DFT results

Rh2ZnGe (Fm-3m, cubic) by rSCAN => cell volume per atom 13.5 Å3/atom
Na2AsPS4 (P1, triclinic) by r2SCAN => directionally averaged hole effective mass (harmonic mean) 1.313 m_e, highest Gamma-point phonon wavenumber of the calculated cell 511.1 cm⁻¹, mixing energy relative to NaAsS2 and NaPS2 in the Cc structure -0.772 meV atom⁻¹
MnGaGe (P4/nmm, tetragonal), (100) biaxial strain, ε = -2.4% by r²SCAN+rVV10 => magnetization M 0.90 μ_B/atom; vs experimental value: unstrained MnGaGe (Cu2Sb type, P4/nmm): saturation moment per atom 0.553 μB
Ni2CuGa (I4/mmm, tetragonal) by HSE06 => density of states within about 0.2 eV of the Fermi energy 0.221 states/eV per atom, mean magnitude of the group velocity on the Fermi surface 10.16 10⁵ m/s
MnAuGa (P63/mmc) by MS-PBEl => magnetization M 1.27 μ_B/atom
Ca2AsP3N8 (P1) by r2SCAN => highest Gamma-point phonon wavenumber of the calculated cell 1206 cm⁻¹, mixing energy relative to CaP2N4 and CaAs2N4 in the Cc structure 9.609 meV atom⁻¹
Ag3As11 (Cm, monoclinic), (001) biaxial strain, ε = -1% by GLLB-SC => calculated VBM–CBM gap 0.82 eV
Nb2V4N3 (C2, monoclinic) by r2SCAN => wavenumber of the lowest-lying optical phonon at the Brillouin zone centre (negative if imaginary) 164.5 cm⁻¹
Sr2TiPtO6 (I4/m) by PBEsol (remark: doubtful) => average high-frequency dielectric constant 7.170, isotropically averaged refractive index n(λ → ∞) 2.678
h-BN (P63/mmc) by GFN1-xTB (tight binding) => cell volume per atom 9.3 Å3/atom; vs experimental value: volume 9.04 Å³/atom (diffraction)
Yb4Ag3PtSb4 (P-43m, cubic) by optB86b-vdW (remark: doubtful: it includes the strain energy of another functional's geometry) => formation enthalpy -0.79 eV atom⁻¹
CdZn3S3Te (Cm), -1.5% uniaxial strain along [100] by r2SCAN => elastic strain energy 1.134 meV atom⁻¹, σ_uniaxial (tensile > 0) -1.042 GPa
LuOBr (P4/nmm, tetragonal), cell parameters taken from LaOBr by HSE06 => calculated lowest direct bandgap 4.432 eV
TiMoAl (P63/mmc), on the lattice of TiNbAl by PBEsol => density of states within about 0.2 eV of the Fermi energy 0.609 states/eV per atom, orientationally averaged unscreened plasma frequency 3.950 eV, ħω_p,ab 4.229 eV, c-axis Drude plasma frequency 3.321 eV, orientationally averaged ρλ figure of merit 13.37 10⁻¹⁶ Ω m², basal-plane ρλ 12.08 10⁻¹⁶ Ω m²
ilmenite NaNbO3, (0001) biaxial strain, ε = +2% by vdW-DF2 => cell volume per atom 13.9 Å3/atom; vs experimental value: unstrained NaNbO3 (R-3): volume 12.83 Å³/atom (diffraction)
Cs5K3S2Se2 (Cm) by PBEsol => formation enthalpy -1.06 eV atom⁻¹
SnGe3Te8 (P-4) by PET-MAD-S 1.6 (machine-learned potential) (remark: doubtful: it relaxed to a cell whose proportions differ from the given one's by over 8%) => wavenumber of the lowest-lying optical phonon at the Brillouin zone centre (negative if imaginary) 29.31 cm⁻¹
BaSb (P-6m2, hexagonal) by r2SCAN => C33 51.64 GPa, C44 16.52 GPa, Poisson's ratio νH in the Hill approximation 0.273, longitudinal wave velocity of the polycrystalline aggregate 3.180 km s⁻¹, isotropic aggregate VS 1.777 km s⁻¹, θD from elastic constants 167.2 K
ZnPb2HgS4 (P-42m, tetragonal), cell parameters taken from ZnCd2HgS4 by PBEsol => wavenumber of the lowest-lying optical phonon at the Brillouin zone centre (negative if imaginary) -81.69 cm⁻¹
LaNi2SbC (Cmcm, orthorhombic) by r2SCAN => wavenumber of the lowest-lying optical phonon at the Brillouin zone centre (negative if imaginary) 74.75 cm⁻¹
GaAl5N4P2 (P3m1, trigonal), at 4.5 GPa by PBEsol => cell volume per atom 12.9 Å3/atom
PbAl4Sb4S (R3m) by HSE06 => ρ 4.539 g cm⁻³, mean nearest-neighbour distance 2.617 Å, a 4.404 Å, length of lattice vector c 54.50 Å, mean distance d_avg of the 4 nearest atoms from the Pb site 2.901 Å
V3Mn2Co (P4/mmm, tetragonal) by PBEsol+SOC => magnetization M 0.26 μ_B/atom
In3Ga2P4As (Imm2, orthorhombic), (001) biaxial strain, ε = -1% by HSE06 => calculated lowest direct bandgap 1.377 eV, elastic strain energy 1.684 meV atom⁻¹, mean in-plane stress σ∥ (positive = tensile) -1.137 GPa